Crystal; Symmetry; Case; Functional; Remark; Result; expt.
AlMn; Pm3̄m; using the MnZn cell parameters; RPBE; -; magnetic moment 0.00 μB/atom; -
MoWSe₄; P6̄m2; +2.4% shear deformation between [11̄00] and [112̄0]; PBE0@PBE; -; calculated band gap 1.85 eV; Mo0.5W0.5Se2 (monolayer, P63/mmc): optical gap = 1.57 eV (monolayer, 300 K, photoluminescence)
HgCdBr₂I₂; P4̄m2; biaxially strained by -1.5% in the (001) plane; PBE+D3(BJ); -; strain normal to the (001) plane 2.272 %; -
TaTiN₂; P3m1; -; r²SCAN; -; "density of states within about 0.2 eV of the Fermi level 0.685 states/eV per atom; mean Fermi velocity 2.803 10⁵ m/s"; -
Si₅C₃Ge₂; R3m; biaxially strained by -0.5% in the (0001) plane; PBEsol; -; volume 13.4 Å³/atom; -
PbScPBr₂; P6̄m2; at 1.5 gigapascals; TASK; -; calculated smallest direct gap 1.654 eV; -
Ag3In; P-3m1; -2.4% biaxial strain in the (0001) plane; r²SCAN; doubtful; "density of states within about 0.2 eV of the Fermi level 0.240 states/eV per atom; mean Fermi velocity 12.93 10⁵ m/s"; -
Ga₄B₂N₃P₃; P3m1; at 6 gigapascals; r2SCAN+rVV10; -; density of states within about 0.4 eV of the Fermi level 0.140 states/eV per atom; -